[LDA] CoRu5Sn6 [C2/m], -2.4% biaxial strain in the (001) plane: magnetization M = 0.14 μB per atom
[PBEsol+U] MnBAsO [Pmc21], at 3 GPa: magnetization M = 0.00 μB per atom
[AM05] MnFe3N4 [P-43m, no. 215]: magnetization M = 0.04 μB per atom
[BLYP] TiTaFeRh [F-43m, no. 216]: magnetization M = 0.34 μB per atom
[WC] TiCoPtAl [F-43m, no. 216], +2.4% uniaxial deformation along [001]: magnetization M = 0.33 μB per atom
[r²SCAN] SrEu2Al6Ge6 [P-31m, no. 162]: magnetization M = 0.92 μB per atom
[HISS] Fe2MnB2 [P4/mbm]: magnetization M = 1.55 μB per atom
[r²SCAN] Pd2Ni [Pnma, no. 62], spin-polarized, FM (remark: doubtful): magnetization M = 0.50 μB per atom
[GGA-PBEsol] IrCuO4 [Cmmm, no. 65]: magnetization M = 0.08 μB per atom
[r²SCAN] MnPd11 [Immm, no. 71], (001) plane strained biaxially by +1.6%, remaining dimensions unchanged (remark: not the ground state): magnetization M = 0.68 μB per atom
[r²SCAN] FeCo3Pt [P2_1/m, no. 11], +0.75% biaxial strain parallel to (001): magnetization M = 1.75 μB per atom
[r²SCAN] MgNi8 [I4/mmm]: magnetization M = 0.52 μB per atom
[LDA] Y2CoWO6 [R-3], spins ferromagnetic: magnetization M = 0.27 μB per atom
[GGA-PBEsol] Gd2MoO2 [I4/mmm]: magnetization M = 3.57 μB per atom
[r²SCAN] Ni2SiO4 [Fd-3m, no. 227], +3% biaxial strain parallel to (001): magnetization M = 0.57 μB per atom
[r²SCAN] W2FePt9 [P4/mmm]: magnetization M = 0.17 μB per atom
[r²SCAN] VW2Se4Te2 [P3m1], on the lattice of TaW2Se4Te2: magnetization M = 0.11 μB per atom
[rev-vdW-DF2] Cr3MnSe8 [R-3m], -4.5% biaxial strain in the (0001) plane, other dimensions held: magnetization M = 0.76 μB per atom
[HSE06] Sr2NiTaO6 [Fm-3m, no. 225], AFM, alternating (001) planes: magnetization M = 0.00 μB per atom
[LDA (VWN)] Np2Pt2Sn [P4/mbm, no. 127]: magnetization M = 1.43 μB per atom
[HSE06] cubic perovskite SrFeO3 [Pm-3m, no. 221], +2% biaxial strain parallel to (111): magnetization M = 0.80 μB per atom; vs measured: unstrained SrFeO3 (Pm-3m): saturation moment per atom = 0.7 μB (in a saturating field, 4 K, pulsed-field magnetization along [111])
[HSE06] RbErS2 [P6_3/mmc, no. 194]: magnetization M = 0.75 μB per atom
[HSE06+SOC] NdSH [P4/nmm, no. 129]: magnetization M = 0.98 μB per atom
[r2SCAN-L] FeNi4Cd3 [P4/mmm, no. 123]: magnetization M = 0.50 μB per atom
[r²SCAN] YZr2Co4Zn [R-3m, no. 166]: magnetization M = 0.28 μB per atom
[r²SCAN] UCu2Si2 [I4/mmm, no. 139]: magnetization M = 0.53 μB per atom; vs measured: saturation moment per atom = 0.31 μB (single crystal, 4.2 K, magnetisation)
[LDA] Mo2Ru7Co [P3m1, no. 156]: magnetization M = 0.03 μB per atom
[r2SCAN+SOC] TaRuCoNi [Pmmm, no. 47]: magnetization M = 0.36 μB per atom
[GGA-PBEsol] ScFeAl2 [Cmcm, no. 63], AFM, alternating (001) planes: magnetization M = 0.00 μB per atom
[r²SCAN] FePt2Pd [Pmmm, no. 47]: magnetization M = 1.05 μB per atom
[WC] Co3PdNi2 [P3m1, no. 156]: magnetization M = 1.10 μB per atom
[r²SCAN] Mn3FePt4 [P4/mmm] (remark: not the ground state): magnetization M = 2.16 μB per atom